formula, symmetry, system, theory, remark, result, observed
CoZrSi₃, Cmmm, -, r2SCAN+rVV10, -, density of states within about 0.2 eV of the Fermi energy 0.292 states/eV per atom, -
Pb₃Cd₂O₈, C2/m, -, r²SCAN, -, cell volume per atom 15.2 A^3/atom, -
RuSc₆Se₂, P-62m, -, r²SCAN, -, cell volume per atom 20.1 A^3/atom, -
Zn₅RuSc, P4/mmm, -, r²SCAN, -, density of states within about 0.2 eV of the Fermi energy 0.555 states/eV per atom; G_VRH 29.61 GPa; polycrystalline Young's modulus (Hill) 80.38 GPa; C11 157.3 GPa; C12 36.17 GPa; C13 85.01 GPa, -
Al₂Cr₃MoC₂, P3m1, -, GGA-PBEsol, -, lowest optical phonon frequency at Γ (imaginary shown as negative) 93.09 cm-1, -
C₁₄H₁₂Cl₆Si₂, P-1, under an applied pressure of 1.5 GPa, HSE06+D3, -, length of lattice vector a 6.105 Å; unit cell dimension b 8.507 Å; c 9.107 Å; theoretical density 1.799 g/cm³; mean nearest-neighbour (NN) spacing 1.315 Å; min. H–1NN distance 1.080 Å, -
TiAu2, I4/mmm, "+1.5% biaxial strain in the (110) plane, other dimensions held", GGA-PBEsol, doubtful, strain energy 8.752 meV/atom, -
BaZn2Si, P63/mmc, on the lattice of BaLi2Si, r²SCAN, -, calculated bandgap energy 0.00 eV, -
Sc2SbS, Pmmn, -, HSEsol, -, calculated bandgap energy 0.00 eV, -
TiMoNiGa5, Pmm2, -, r²SCAN, -, length of lattice vector a 3.635 Å; unit cell dimension b 3.726 Å; c 8.605 Å; theoretical density 7.852 g/cm³; mean nearest-neighbour (NN) spacing 2.596 Å, -
rock salt TaC, -, -, PET-MAD-S 1.6 (machine-learned potential), -, B0 256 GPa, bulk modulus 344 GPa (room-temperature experiment of Brown et al. 1966)
Bi₃S₄, R-3m, ε_biax = -0.8% in the (0001) plane, r2SCAN+D3(BJ), -, length of lattice vector a 4.155 Å; c 36.57 Å; theoretical density 6.882 g/cm³; mean nearest-neighbour (NN) spacing 2.774 Å; min. Bi–1NN distance 2.716 Å; longest Bi–X distance (X = first-shell neighbor) 2.853 Å, -
Sr6In2O, Fm-3m, +0.5% uniaxial strain along [111], r²SCAN, -, density of states within about 0.2 eV of the Fermi energy 1.125 states/eV per atom; strain energy 0.138 meV/atom; axial stress under uniaxial loading (tensile positive) 0.270 GPa, -
C₂HgN₂Se₂, C2/m, -, HSE06+D3, -, cell volume per atom 23.1 A^3/atom, -
W₃TiHf₂C₂, P3m1, ε_biax = +1.5% in the (0001) plane, r²SCAN, -, lattice strain Δd/d0 of the (0001) planes -0.990 %, -
Ag₂MgSiTe₄, I-42m, -, GGA-PBEsol, -, cell volume per atom 30.4 A^3/atom, -
Al₃Y₂Si₂, C2/m, -, r2SCAN+SOC, -, density of states within about 0.2 eV of the Fermi energy 0.280 states/eV per atom, -
BiAuBa, P6₃/mmc, -, r²SCAN, -, formation enthalpy -0.93 eV/atom, -
Mn₅WZr₄, P4/mmm, keeping the Ti₄WMn₅ lattice, rev-vdW-DF2, -, density of states within about 0.2 eV of the Fermi energy 0.807 states/eV per atom; spin polarization near the Fermi level -13.01 %; maximum atom-resolved spin moment 0.351 Bohr magnetons, -
Hg₂CdMgS₄, P4mm, -, PBEsol+D3(BJ), -, density of states within about 0.2 eV of the Fermi energy 0.248 states/eV per atom, -
C₁₄H₁₄N₄O₆, P-1, -, HSE06+D3(BJ), -, calculated bandgap energy 3.45 eV, -
In₂TlRbCl₄, P2/m, -, GGA-PBEsol, doubtful, orientationally averaged effective hole mass (harmonic average) 0.382 m0, -
Pd₈PtBa₃, R-3m, -, GGA-PBEsol, -, cell volume per atom 19.6 A^3/atom, -
HfV3Pb2C2, P3m1, -, GAM, -, density of states within about 0.2 eV of the Fermi energy 0.646 states/eV per atom, -
Al₃CuTi₂, P6₃/mmc, "[11-20], [0001] shear strain component = +2.4%", r²SCAN, -, density of states within about 0.4 eV of the Fermi energy 0.532 states/eV per atom; spin polarization near the Fermi level -32.02 %; maximum atom-resolved spin moment 0.729 Bohr magnetons, -
Mo₂WS₆, -, "freestanding sheet, +1.5% in-plane biaxial strain", GGA-PBEsol, -, ionization energy 5.87 eV, -
Kr, Fm-3m, under an applied pressure of 4 GPa, HSE06+D3, -, length of lattice vector a 5.116 Å; theoretical density 4.156 g/cm³; mean nearest-neighbour (NN) spacing 3.618 Å; min. Kr–1NN distance 3.618 Å; longest Kr–X distance (X = first-shell neighbor) 3.618 Å; relative volume variation -38.62 %, "Kr (fcc, Fm-3m) at ambient pressure: a = 5.81 Å (below -157.39 C); Kr (solid, Fm-3m) at ambient pressure: density 2.801 g/cm³ (solid at the melting point)"
ordered Sn₀.₁Ge₀.₁Si₀.₈, Imm2, +2% [001] uniaxial strain, mBJ, -, calculated Eg^dir 0.933 eV, -
C2H8ClN5O, P-1, -, HSE06+BSE, -, binding energy of the lowest Q = 0 exciton 1.727 eV; lowest bright exciton energy 4.233 eV; refractive index n at 589 nm with electron-hole interaction 1.755, -
Cu2Cr3TaS8, R-3m, -, HSE12, not the ground state, magnetic moment 0.64 μB/atom, -
ordered Sr₀.₅Ca₁.₅Ge₃, Pm, -, r2SCAN-L, -, density of states within about 0.2 eV of the Fermi energy 0.208 states/eV per atom, -
Be₃SnS₃Se, Pmm2, -, PET-OMat-S (machine-learned potential), without LO-TO splitting, highest phonon wavenumber at q = 0 (without LO–TO splitting) 592 cm-1, -